DFT results

intermetallic YbHgSn (P6<sub>3</sub>mc), (0001)-plane biaxial strain: -2% by optB86b-vdW (remark: doubtful) => density of states within about 0.2 eV of the Fermi level 0.173 states/eV per atom
ordered In<sub>0.25</sub>Ga<sub>0.75</sub>P (P-43m), same cell size and shape as InGa<sub>3</sub>As<sub>4</sub> by HSE06 => computed smallest direct gap 1.334 eV
L12 TiPt3 (Pm-3m), -2% uniaxial strain along [111] by optB86b-vdW => volume 15 Å³ per atom [measured: unstrained TiPt3 (Pm-3m): volume 14.80 Å³/atom (diffraction)]
thallium iron sulfide TlFeS<sub>2</sub> (C2/m) by PBEsol (remark: not the ground state; doubtful) => density of states within about 0.4 eV of the Fermi level 0.621 states/eV per atom
MgYZn2Al (I-4m2) by PET-OMat-S (machine-learned potential) (remark: without LO-TO splitting) => highest zone-center phonon frequency 293 cm⁻¹
Na2Cd2SSe2 (C2/m) by r²SCAN => static dielectric constant 10
gallium aluminum phosphide GaAl<sub>2</sub>P<sub>3</sub> (C222) by r²SCAN => bulk modulus 90 GPa
intermetallic RbKNaBi (F-43m) by r²SCAN => formation energy -0.5 eV per atom
palladium phosphide Pd<sub>2</sub>P (Fm-3m), same cell size and shape as Cu<sub>2</sub>P by r²SCAN => lowest optical phonon at the zone centre (negative if imaginary) 214.9 cm⁻¹, electron-phonon coupling constant λ 0.637, electrons' mean free path at 300 K 7.174 nm
iron manganese boride Fe<sub>3</sub>MnB<sub>2</sub> (Fmm2) by HSE06 => computed band gap 0.0 eV
Ti<sub>4</sub>InC<sub>2</sub>S (P-6m2) by HSE06 => density of states within about 0.2 eV of the Fermi level 0.202 states/eV per atom
CoPSe (P213) by HSE06 => computed band gap 1.7 eV
half-Heusler TiIrSb (F-43m) by r²SCAN => mean electron effective mass 0.66 electron masses
titanium niobium ruthenium nitride TiNb<sub>2</sub>RuN<sub>4</sub> (P-3m1) by r²SCAN => density of states within about 0.2 eV of the Fermi level 0.640 states/eV per atom
NaInSe2 (P-3m1) by r²SCAN => volume 24 Å³ per atom [measured: NaInSe2 (R-3m): volume 23.79 Å³/atom (diffraction)]
intermetallic SrMg<sub>6</sub>Ga<sub>2</sub> (P4/mmm) by PBEsol => density of states within about 0.4 eV of the Fermi level 0.388 states/eV per atom, shear modulus (Hill average) 24.54 GPa, Young's modulus (Hill average) 61.26 GPa, elastic constant C11 72.35 GPa, elastic constant C12 17.08 GPa, elastic constant C13 33.11 GPa
intermetallic RuCu<sub>8</sub> (I4/mmm) by r²SCAN (remark: without LO-TO splitting) => highest zone-center phonon frequency 235 cm⁻¹
intermetallic CuSnBi (F-43m) by sX-LDA => computed band gap 0.0 eV
Hf<sub>2</sub>TiSe<sub>4</sub>Te<sub>2</sub> (P3m1) by PBEsol (remark: doubtful: it includes the strain energy of another functional's geometry) => formation energy -1.1 eV per atom
NaSbSSe (R3m) by PET-OMAD-S (machine-learned potential) => formation energy -0.6 eV per atom
Li<sub>3</sub>H<sub>2</sub>F (P-3m1) by r²SCAN+D3(BJ)+SOC => computed smallest direct gap 5.021 eV
ordered Cs<sub>0.5</sub>K<sub>0.5</sub>AgTe (P-3m1) by r²SCAN => computed band gap 1.0 eV
zinc metavanadate (Amm2) by SOGGA => mean electron effective mass 1.52 electron masses
InGa<sub>3</sub>N<sub>3</sub>As (P3m1) by HSE06 (remark: doubtful: it includes the strain energy of another functional's geometry) => formation energy -0.1 eV per atom
In3Ga2P5 (R3m) by PET-OMat-S (machine-learned potential) (remark: without LO-TO splitting) => highest zone-center phonon frequency 358 cm⁻¹
cesium mercury bismuth fluoride CsHgBiF<sub>6</sub> (P3) by PBEsol => elastic constant C13 43.28 GPa, elastic constant C33 139.6 GPa, elastic constant C44 0.91 GPa, Poisson's ratio (Hill average) 0.433
TiSnS<sub>2</sub>Se<sub>2</sub> (Pm) by HSE06+D3(BJ) => formation energy -0.9 eV per atom
ordered SnSSe<sub>0.5</sub>Te<sub>0.5</sub> (P3m1) by rVV10 => volume 27 Å³ per atom
iron monosilicide (P6/mmm) by HSE06 => net magnetic moment 1.2 μB per atom [measured: FeSi (phase not stated): saturation moment per atom 0.1 μB (5 K, disordered alloy, per Fe atom, magnetisation measurements)]
MgAl2O4 spinel (Fd-3m) by r²SCAN (remark: without LO-TO splitting) => highest zone-center phonon frequency 770 cm⁻¹ [measured: highest zone-centre phonon 768 cm⁻¹ (cubic spinel, single crystal, confocal Raman)]
MgZn4Se3Te2 (R3m) by HSE06 => lattice constant a 4.187 Å, lattice constant c 51.83 Å, density 4.925 g/cm³, mean distance to the nearest neighbour 2.529 Å, shortest distance from Te to its first shell of neighbours 2.616 Å, longest distance from Te to its first shell of neighbours 2.789 Å
GeSiCSn (R3m) by r²SCAN => density of states within about 0.2 eV of the Fermi level 0.025 states/eV per atom